Benchmark for BiTeI (P3m1)

Density: calculated: DFT-r2SCAN 6.32 g/cm³; DFT-PBE 5.98 g/cm³; r2SCAN+rVV10 6.68 g/cm³; r2SCAN+D3 6.64 g/cm³; rev-vdW-DF2 6.7 g/cm³; PBE+D3(BJ) 6.925 g/cm³; HSE06+D3 7.21 g/cm³; vdW-DF-cx 6.88 g/cm³; r2SCAN+D3(BJ) 6.647 g/cm³; r2SCAN+D4 6.57 g/cm³; vdW-DF3-opt2 6.78 g/cm³ | measured: 6.91 g/cm³
Band gap: calculated: DFT (LDA) 1.06 eV; DFT-r2SCAN 1.56 eV; PBE0 2.40 eV; CAM-B3LYP, on the r2SCAN+rVV10 structure 3.84 eV; DFT-HSE06 1.70 eV; HSE06, changed by as much as spin-orbit coupling changes the semilocal one, on the r2SCAN+rVV10 structure 0.56 eV; TASK 2.03 eV; r2SCAN+D4 1.51 eV; PBEsol with ACBN0's U's, on the r2SCAN+rVV10 structure 1.31 eV; HSE06+D3 1.56 eV; DFT-PBE 1.32 eV; mTASK, on the r2SCAN+rVV10 structure 2.14 eV; G0W0 with spin-orbit coupling 0.72 eV; DFT-PBEsol 1.11 eV | measured: 0.38 eV
Highest zone-center phonon (calculated without LO-TO splitting): calculated: revPBE+D3 154 cm⁻¹; PBE0 154 cm⁻¹; vdW-DF3-opt2 148 cm⁻¹; vdW-DF2 132 cm⁻¹; DFT-PBEsol 150 cm⁻¹; DFT-HSE06 153 cm⁻¹; optB86b-vdW 148 cm⁻¹; r2SCAN+D4 152 cm⁻¹; DFT-r2SCAN 150 cm⁻¹; rVV10 142 cm⁻¹; HSE06+D3 162 cm⁻¹; DFT (LDA) 152 cm⁻¹; revTPSS 150 cm⁻¹; DFT-PBE 145 cm⁻¹ | measured: 150 cm⁻¹ (trigonal layered ambient-pressure phase, single crystal, polarised Raman spectroscopy)
Lattice thermal conductivity at 300 K: calculated: rVV10 2.05 W/(m K); PET-MAD-S 1.6+D3(BJ) (machine-learned potential) 2.241 W/(m K); Boltzmann equation in r2SCAN+D4 2.27 W/(m K); r2SCAN+rVV10 2.3 W/(m K) | measured: 1 W/(m K) (thermal conductivity, polycrystal, 300 K, less the electrons' part, laser flash with Dulong-Petit heat capacity)
Lattice constant c: calculated: revTPSS 7.286 Å; PBE+D3(BJ) 6.819 Å; HSEsol 6.94 Å; DFT-PBE 7.58 Å; DFT (LDA) 6.682 Å; rev-vdW-DF2 6.919 Å; DFT-PBEsol 6.874 Å; r2SCAN0 7.237 Å; OFR2 7.016 Å; DFT-r2SCAN 7.27 Å; DFT-HSE06 7.425 Å; PBE0 7.419 Å; r2SCAN+rVV10 7.012 Å; optB88-vdW 6.972 Å | measured: 6.83 Å (CdI2 type (C6)); 6.854 Å (hexagonal layered polar ambient-pressure phase, x-ray diffraction)
Electronic dielectric constant: calculated: PBE0 8.68; r2SCAN+rVV10 with independent particles and r2SCAN+rVV10's gap, on the r2SCAN+rVV10 structure 11.9; r2SCAN, on the r2SCAN+D4 structure 10.1; r2SCANh 9.15; DFT-r2SCAN 10.47; r2SCAN+rVV10 with independent particles and HSE06's gap, on the r2SCAN+rVV10 structure 11.3; DFT-PBEsol 12.4; HSEsol 10.6; r2SCAN0 8.81; r2SCAN+D3 10.4; r2SCAN+rVV10 shifted to the HSE06 gap 11.3; DFT-HSE06 8.79; DFT-PBE 9.37; DFT (LDA) 14.4 | measured: 19 (in the basal plane)